- tetragonal Ag1 Pt2 in I4/mmm, Au-on-Pt substitution (Au_{Pt}), 1/18 substitution: DFT (PBEsol) ΔE_sub 0.0 eV
- trigonal Cu2 Se2 Sr1(11-20) surface in P-3m1, 6.2 Å thick: r2SCAN+D3(BJ) valence band maximum below the vacuum level 3.7 eV
- rhombohedral LaAlO3 in R-3c, Rh substituting for Al, 1 in 8: HSE06 hybrid DFT calculated maximum bandgap in the neighbourhood of the Fermi energy 4.699 eV, calculated energy gap between occupied and unoccupied states 4.699 eV [measured: undoped LaAlO3 (R-3c): band gap = 5.6 eV (single crystal, optical measurement)]
- trigonal Co2 Ga2 Ge1 in P-3m1, Tl-on-Ga substitution (Tl_{Ga}), 1/12 substitution: HISS electronic density of states near the Fermi level (within about 0.4 eV) 0.414 states/eV per atom
- monoclinic As6 Ga6 In1 Sb1 in Cm, neutral Ga vacancy (V_{Ga}) (site 3 of 6), periodic cell with 42 atoms: HSEsol calculated energy gap between occupied and unoccupied states 0.000 eV
- A15 Mo3Pt in Pm-3n, Ga-on-Pt substitution (Ga_{Pt}), 1/8 substitution: r2SCAN meta-GGA ΔE_sub -0.4 eV
- tetragonal Al1 Ca1 Ge1 Pt2 in P4/nmm, Pb-on-Al substitution (Pb_{Al}), doped with 25% lead: HSE12 electronic density of states near the Fermi level (within about 0.4 eV) 0.403 states/eV per atom
- tetragonal Ba4 Bi1 O1 P1(100) surface in I4mm, 5.1 Å thick: HSE06 hybrid DFT valence band maximum below the vacuum level 2.1 eV
- triclinic I2 Nb1 S1 Se1 in P-1, atomically thin sheet, layer count 2: optB88-vdW electron effective mass m* 0.97 m_0
- tetragonal Al4 Ir3 Pt1(110) surface in P4/mmm, 4.1 Å thick: HISS (remark: doubtful: it includes the strain energy of another functional's geometry) surface formation energy 2.5 J/m²
- monoclinic ordered Ta0.5Nb0.5Co in P21/m: HSE06 hybrid DFT calculated energy band gap 0.0 eV
- tetragonal Al1 In2 Zr3(110) surface in P4/mmm, 4.4 Å thick: r2SCAN+SOC electronic density of states near the Fermi level (within about 0.2 eV) 1.879 states/eV per atom
- tetragonal Pd4 Ru1 Ti3(110) surface in P4/mmm, 6.7 Å thick: HSE06 hybrid DFT calculated energy band gap 0.0 eV
- orthorhombic N2 O1 Ta1 Y1(110) surface in Pmc21, 9.4 Å thick: r2SCAN meta-GGA electron affinity 3.2 eV
- SrIrNiZn, (11-20) film, about 8 Å thick, with Co for the outermost Ir: HSE06 hybrid DFT calculated energy band gap 0.0 eV
- orthorhombic Be1 S2 Te2 Zn3 in Cmm2: DFT-LDA calculated energy band gap 1.2 eV
- tetragonal In1 Mo1 Nb14 in P4/mmm, neutral Nb vacancy (V_{Nb}) (site 1 of 5), periodic cell with 32 atoms: HSEsol electronic density of states near the Fermi level (within about 0.4 eV) 0.907 states/eV per atom
- BaMoSbO6 in P312, (11-20) surface, 10.8 Å film: r2SCAN meta-GGA valence band maximum below the vacuum level 6.6 eV
- tetragonal Ag6 O8 S1 Si1 in I41/amd: PBE0 (remark: doubtful) calculated maximum bandgap in the neighbourhood of the Fermi energy 1.717 eV
- fergusonite CeNbO4, In-on-Nb substitution (In_{Nb}), 1/4 substitution: DFT (PBEsol) electronic density of states near the Fermi level (within about 0.4 eV) 1.435 states/eV per atom, spin polarisation of the electronic states near the Fermi level 56.26 %, net spin magnetic moment per cell 2 μ_B, maximum atom-resolved spin moment 0.511 μ_B
- orthorhombic ordered Hg0.8Zn0.2Se0.8Te0.2(100) surface in Imm2, 8.6 Å thick: DFT (PBEsol) valence band maximum below the vacuum level 5.3 eV
- rhombohedral Ti1 V7 in R-3m, Mo-on-Ti substitution (Mo_{Ti}), 1/4 substitution: DFT (PBEsol) a-axis length 8.462 Å, c-axis length 10.30 Å, mean distance between the dopant and its 14 nearest neighbours 2.776 Å, lattice volume change on a per-atom basis -0.263 %
- Mg4Cd8Zn4PTe15 in R3m: HSE06 hybrid DFT calculated maximum bandgap in the neighbourhood of the Fermi energy 1.813 eV, calculated energy gap between occupied and unoccupied states 0.000 eV
- Y2GeSb in Cmcm, (001) surface, 8.2 Å film: HSE06 hybrid DFT (remark: doubtful: it includes the strain energy of another functional's geometry) surface formation energy 1.0 J/m²